PBE gives Ti4InAlP2 (P-6m2) an atomic volume of 18 Å^3/atom.

PBEsol gives Ca2MgPdCd (Imm2) an atomic volume of 25 Å^3/atom.

r²SCAN gives La2LuAlO6 (P4/mmm) an atomic volume of 13 Å^3/atom.

PBE gives GeY2S4 (I-4m2) (uniaxially strained by +1.5% along [001]) an atomic volume of 24 Å^3/atom.

revPBE predicts that B20 CoSi (P213) has an atomic volume of 11 Å^3/atom.

r²SCAN gives MgCu2-type ZrZn2 an atomic volume of 16 Å^3/atom. Experimentally, ZrZn2 (Fd-3m) has a volume of 16.86 Å³/atom (diffraction).

PBE predicts that TbCoGe (Pnma) has an atomic volume of 18 Å^3/atom.

PET-OMat-S+D3(BJ) (machine-learned potential) gives Ga4TeSe2S (P3m1) an atomic volume of 25 Å^3/atom.

PBE gives Ag3CuNi2Sn2 (P-4m2) (uniaxially strained by +1.6% along [100]) an atomic volume of 16 Å^3/atom.

MACE-MPA-0+D3(BJ) (machine-learned potential) predicts that SiO2 (Imma) has an atomic volume of 19 Å^3/atom. Experiment gives SiO2 (P3221) a volume of 12.55 Å³/atom (diffraction).

LAK predicts that ordered In0.5Al0.5N (P3m1) has an atomic volume of 13 Å^3/atom.

EAM (force field) predicts that NiCuAl (P3m1) (+3.6% biaxial strain parallel to (10-10)) has an atomic volume of 14 Å^3/atom.

PET-OMAD-S (machine-learned potential) gives ordered Ta0.2Nb0.8C (C2/m) an atomic volume of 11 Å^3/atom.

PBE gives Na3Co4Si4 (I-43m) an atomic volume of 16 Å^3/atom.

LDA predicts that Sb (Im-3m) has an atomic volume of 26 Å^3/atom. When Sb (R-3m) is measured, the volume is 30.14 Å³/atom (diffraction).

PBE gives A15 V3Al (FM) an atomic volume of 14 Å^3/atom.